CsDyCdSe3 (Cmcm): calculated and measured properties

Volume. Calculations give 30.66 Å³/atom with vdW-DF3-opt2, 29.62 Å³/atom with HSE06+D3, 32.21 Å³/atom with PBE0, 33.39 Å³/atom with BEEF-vdW, 32.82 Å³/atom with PBE, 31.86 Å³/atom with rVV10, 31.67 Å³/atom with revTPSS, 31.48 Å³/atom with AM05, 30.48 Å³/atom with PBEsol, 35.39 Å³/atom with BLYP, 31.97 Å³/atom with r2SCAN, 30.46 Å³/atom with vdW-DF-cx, 32.3 Å³/atom with HSE06 and 28.94 Å³/atom with LDA. Measurements give 31.00 Å³/atom (153 K, diffraction).

Density. Calculations give 5.52 g/cm³ with HSE06, 5.58 g/cm³ with r2SCAN and 5.77 g/cm³ with r²SCAN+rVV10. Experiment gives 5.755 g/cm³ (orthorhombic, 153 K, X-ray density).

Band gap. Calculations give 2.23 eV with r²SCAN+U, with Dy³⁺ and U = 5 eV, on the r²SCAN+rVV10 structure. In the lab it is 2.51 eV (single crystal, (001) face) and 2.57 eV (single crystal, (010) face).